Formula, Space group, System, Functional, Remark, Result, lab value
VMoGe4, C2/m, -, PBEsol, -, bulk modulus 163 GPa, -
3R-WSe2, R3m, "+1% biaxial strain in the (0001) plane, other dimensions held", RS-DDH, -, calculated smallest direct gap 1.873 eV, "unstrained WSe2 (2H, P63/mmc): smallest direct gap = 1.71 eV (77 K, A exciton transition energy, exciton binding not added)"
trigonal CuTiB, No. 164, -, HISS, -, density of states within about 0.2 eV of the Fermi level 0.299 states/eV per atom, -
spinel magnesium orthogermanate, -, +3% uniaxial strain along [001], HISS, -, volume 10.0 Å³ per atom, unstrained Mg2GeO4 (Fd-3m): volume = 10.01 Å³/atom (diffraction)
tetragonal Co3Fe2Mn, No. 123, -1.2% biaxial strain in the (110) plane, PBEsol+DMFT, -, largest lasting moment of a d shell in the paramagnet 3.336 μB; largest instantaneous moment of a d shell 3.543 μB, -
cubic HgBaKSb, No. 216, -, vdW-DF3-opt2, -, volume 34.7 Å³ per atom, -
SrCa2PbTe4, P2/m, -, AM05, -, formation energy -1.31 eV per atom, -
AlBN2, P-4m2, -, PBEsol, doubtful, lattice thermal conductivity along the c axis at 300 K 99.34 W/(m K), -
cubic YMg2, No. 227, -, SevenNet-l3i5 (machine-learned potential), without LO-TO splitting, highest zone-center phonon 334 cm⁻¹, -
orthorhombic Cu2MgSiSe4, No. 31, +4.5% shear strain between [010] and [100], HSE06, -, calculated smallest direct gap 2.082 eV, -
monoclinic ZnCu2SiS2Te2, No. 5, -, PET-MAD-S 1.6 (machine-learned potential), -, shear modulus (Hill average) 30.77 GPa; Young's modulus (Hill average) 79.92 GPa; Poisson's ratio (Hill average) 0.298; longitudinal speed of sound in a polycrystal 4.572 km/s; transverse speed of sound in a polycrystal 2.450 km/s; elastic Debye temperature 291.4 K, -
tetragonal GaCuTi4, No. 97, -, TPSS, doubtful: it includes the strain energy of another functional's geometry, formation energy -0.16 eV per atom, -
orthorhombic gallium tantalate, No. 65, -, PBEsol, -, hole mass (harmonic mean over directions) 1.761 m_e; shear modulus (Hill average) 100.9 GPa; Young's modulus (Hill average) 260.4 GPa; Poisson's ratio (Hill average) 0.290; longitudinal speed of sound in a polycrystal 6.525 km/s, -
rhombohedral P2SSe2, No. 166, -, r²SCAN+D3(BJ), -, hole mass (harmonic mean over directions) 0.269 m_e, -
Al8NP7, P-4m2, -, PBEsol, doubtful, mean electronic relative permittivity 8.536; mean lattice thermal conductivity at 300 K 40.72 W/(m K); lattice thermal conductivity across the c axis at 300 K 41.14 W/(m K); lattice thermal conductivity along the c axis at 300 K 39.88 W/(m K); mean lattice thermal conductivity at 300 K with a single isotope of each element 40.72 W/(m K); long-wavelength refractive index (mean over directions) 2.922, -
rhombohedral Cu3HfSe3S, No. 160, -, PBEsol, -, longitudinal speed of sound in a polycrystal 3.118 km/s; transverse speed of sound in a polycrystal 1.701 km/s; elastic Debye temperature 203.0 K, -
monoclinic Hf2TeSe4S2, No. 5, -, r²SCAN+rVV10, -, formation energy -1.09 eV per atom, -
monoclinic Pb4SSe2Te, No. 12, -, PBEsol, -, formation energy -0.49 eV per atom, -
orthorhombic CdBeSeTe, No. 25, -, PET-MAD-S 1.6 (machine-learned potential), -, volume 25.4 Å³ per atom, -
trigonal Ca3S2Te, No. 164, -, r2SCAN, -, density 3.309 g/cm³; mean distance to the nearest neighbour 2.933 Å; lattice constant a 4.184 Å; lattice constant c 10.33 Å; mean distance from the Ca site to its 6 nearest neighbours 2.969 Å, -
tetragonal MgSrK2P2, No. 115, -, LDA, doubtful: it includes the strain energy of another functional's geometry, formation energy -0.65 eV per atom, -
trigonal Ag2Cd2CaBa, No. 164, -, r2SCAN, -, resistivity from phonons at 300 K (in the basal plane) 18.55 μΩ cm; resistivity from phonons at 300 K (along c) 61.32 μΩ cm; electron-phonon coupling constant λ 0.389; electrons' mean free path at 300 K 6.981 nm, -
trigonal Ga2In4P3As3, No. 156, at 3 GPa, PBEsol+D3, -, calculated smallest direct gap 0.149 eV, -
orthorhombic InCu2, No. 63, +1.5% biaxial strain in the (001) plane, CHGNet 0.3.0 (machine-learned potential), -, volume 16.0 Å³ per atom, -
monoclinic Ag2NaKC4N4, No. 10, at 4 GPa, HSE06, without LO-TO splitting, highest zone-center phonon 2265 cm⁻¹, -
trigonal Sc2CaTe3, No. 164, -, PBEsol, -, bulk modulus 58 GPa, -
TiMoRu3Co3, P-4m2, -, r2SCAN, -, resistivity from phonons at 300 K (in the basal plane) 17.05 μΩ cm; resistivity from phonons at 300 K (along c) 29.46 μΩ cm; electron-phonon coupling constant λ 0.465; electrons' mean free path at 300 K 4.738 nm, -
tetragonal Al2NiCo, No. 123, -, PBEsol, -, formation energy -0.63 eV per atom, -
cubic Cu2AgTi, No. 225, -, PBEsol, -, formation energy -0.02 eV per atom, -
rhombohedral Al4P3As, No. 166, -, r2SCAN, -, bulk modulus 103 GPa, -
LaSc3S4, Pm-3m, -, SevenNet-0 (machine-learned potential), -, bulk modulus 96 GPa, -
ThCr2Si2-type Co2SrSi2, -, -, PBEsol, -, phonon-limited resistivity at 300 K 17.9 μΩ cm, -